Simulation summary

When the (001) surface of Cu (Fm-3m) is measured, the work function is 4.59 eV (fcc, single crystal, (001) face). When the (001) surface plane of fcc Cu (8.9 Å film) is calculated with DFT (PBEsol), the workfunction is 4.7 eV. We ran DFT (PBE) on the (110) surface plane of monoclinic Nb₆C₅ (9.1 Å film) and found that its workfunction is 3.3 eV. We ran DFT (PBE) on the (100) surface plane of Ni₅Ag₂ (space group C2/m, No. 12) (5.1 Å film) and found that its workfunction is 4.6 eV. When a film with its surfaces parallel to the (001) planes of NiCu₆ (about 8 Å thick ({311} on the underlying cubic axes), with Ag for the outermost Cu) is calculated with DFT (PBEsol), the workfunction is 4.5 eV. When a neutral missing antimony atom in a sheet of BiSbSe₂Te (20-atom cell) is calculated with DFT (PBEsol) (remark: doubtful), the workfunction is 5.6 eV. When the (010) surface plane of Ta₂NbC₃ (space group Immm, No. 71) (8.9 Å film) is calculated with DFT (LDA), the workfunction is 3.9 eV. We ran DFT (PBEsol) on the (001) surface plane of Ti₂Cu (space group I4/mmm, No. 139) (10.6 Å film) and found that its workfunction is 4.1 eV. We ran DFT (r2SCAN) on a film with its surfaces parallel to the (001) planes of Pb (about 7 Å thick, with Bi for the outermost Pb) and found that its workfunction is 4.6 eV. When the (100) surface plane of HfTiGe₂Si₂ (space group C2, No. 5) (8.7 Å film) is calculated with DFT (PBEsol), the workfunction is 4.1 eV. We ran DFT (PBE) on a two-dimensional structure of Ta₃CrTe₄Se₄ (remark: not the ground state) and found that its workfunction is 4.6 eV. When the (010) surface plane of IrPtSi₂ (space group P2₁/m, No. 11) (5.3 Å film) is calculated with DFT (PBE), the workfunction is 4.8 eV. When a film with its surfaces parallel to the (001) planes of CoO (about 12 Å thick) is calculated with rVV10+U (remark: not the ground state), the workfunction is 4.8 eV. In the lab, Bi (R-3m) shows a work function of 4.22 eV (photoelectric). We ran DFT (PBE) on the (112̄0) surface plane of rhombohedral Bi (space group R3̄m, No. 166) (11.5 Å film) and found that its workfunction is 4.2 eV. We ran HSEsol on a sheet of HfZrS2Te2 (remark: doubtful: this k-mesh is coarse for a metal) and found that its workfunction is 5.2 eV. When the (001) surface of GeSb (space group Fm-3m) (14.3 Å film) is calculated with MS2, the workfunction is 4.3 eV. When the (010) surface of HfMoSi (space group Pnma) (5.2 Å film) is calculated with DFT (PBEsol), the workfunction is 4.1 eV. Experimentally, Ca2N (R-3m) has a work function of 3.5 eV (photoemission). When the (11-20) surface of Ca2N (space group R-3m) (5.3 Å film) is calculated with DFT (r2SCAN), the workfunction is 2.4 eV. We ran r2SCAN+rVV10 on the (100) surface plane of AgCoGaO₃ (space group Pmn2₁, No. 31) (4.0 Å film) and found that its workfunction is 4.2 eV. We ran DFT (LDA) on the (112̄0) surface plane of SrAlGe (space group P6̄m2, No. 187) (4.3 Å film) and found that its workfunction is 3.6 eV. We ran DFT (LDA) on a two-dimensional structure of FeNiI₄ (space group P2₁/m, No. 11) (1 layer) and found that its workfunction is 5.4 eV. We ran DFT (PBEsol) on the (11-20) surface of PdTeSe (space group P3m1) (7.9 Å film) and found that its workfunction is 4.7 eV. We ran DFT (PBEsol) on the (001) surface plane of Ni₂GeSi (space group P2₁/m, No. 11) (11.3 Å film) and found that its workfunction is 4.5 eV. We ran PBE+rVV10L on the (110) surface of Ni2MgSn (space group Fm-3m) (12.9 Å film) and found that its workfunction is 4.2 eV. When the (111) surface plane of Cu3Au-type MnNi₃ (4.0 Å film) is calculated with DFT (PBEsol), the workfunction is 4.9 eV. When the (100) surface plane of CoCu (space group C2/m, No. 12) (10.1 Å film) is calculated with vdW-DF-cx, the workfunction is 4.9 eV. In the lab, PtSi (Pnma) shows a work function of 5.4 eV (approximate mid-value of reported values). When the (010) surface of orthorhombic PtSi (space group Pnma) (3.6 Å film) is calculated with DFT (PBE), the workfunction is 5.0 eV. We ran DFT (PBE) on the (010) surface plane of CoNiGeSi (space group Pmc2₁, No. 26) (17.2 Å film) and found that its workfunction is 4.4 eV. We ran DFT (PBEsol) on the (100) surface plane of Ni₂GaSb (space group Pmn2₁, No. 31) (7.3 Å film) and found that its workfunction is 4.6 eV. We ran DFT (PBE) on the (0001) surface plane of Ti₃Se₄ (space group P6₃/m, No. 176) (8.9 Å film) and found that its workfunction is 4.5 eV. We ran r2SCAN+rVV10 on the (001) surface of Al2Cu (space group C2/m) (9.0 Å film) and found that its workfunction is 4.2 eV. When the (100) surface plane of WTiO₄ (space group I4̄m2, No. 119) (5.8 Å film) is calculated with DFT (r2SCAN), the workfunction is 4.1 eV. We ran DFT (LDA) on a sheet of ZrTe5 (space group Cmcm) (1 layer) and found that its workfunction is 4.7 eV.